Task: estimate the rMS-RPBEl result for Ti2Si3C5 in I-4m2, tetragonal (remark: doubtful).
Answer: directional harmonic mean hole mass ⟨1/mh*⟩⁻¹ 0.694 m₀

Task: estimate the HSE result for SrTa2O6 in C2/m, monoclinic (biaxially strained by +0.5% in the (100) plane).
Answer: calculated min. direct gap 5.729 eV, directional harmonic mean hole mass ⟨1/mh*⟩⁻¹ 1.251 m₀, strain energy per atom 0.367 meV/atom and mean in-plane stress (negative in compression) 0.999 GPa
As measured, unstrained SrTa2O6 (orthorhombic, Pnma) has a band gap of 4.4 eV.

Q: What does rev-vdW-DF2 give for NbW3SSe7 in P3m1, trigonal (at 4.5 GPa)?
A: The mean density of states in a window of roughly ±0.4 eV centred on EF is 0.238 states/eV per atom.

Q: What does r²SCAN+SOC give for Ba3SrTi4O10 in I4/mmm, tetragonal?
A: The magnetization M is 0.03 μB per atom.

Task: estimate the HISS result for K5AgO2Po in P4/mmm.
Answer: calculated min. direct gap 2.773 eV, directional harmonic mean hole mass ⟨1/mh*⟩⁻¹ 1.034 m₀, Voigt–Reuss–Hill shear modulus 10.70 GPa, Young's modulus E in the Hill approximation 27.87 GPa, c11 42.03 GPa and c12 9.64 GPa

Q: What does rev-vdW-DF2 give for MoReS4 in P-3m1, trigonal?
A: The mean density of states in a window of roughly ±0.4 eV centred on EF is 0.562 states/eV per atom.

Task: estimate the rigid-ion Morse (force field) result for SrZrO3 in Cmcm, orthorhombic (at 2.5 GPa).
Answer: mean atomic volume 13.9 Å³ per atom
In experiments on SrZrO3 (Pnma) at ambient pressure, the volume is 13.79 Å³/atom (diffraction).

Task: estimate the HSE result for Y4Pt3Ga in Pmm2 (+2% biaxial strain in the (001) plane).
Answer: mean atomic volume 23.0 Å³ per atom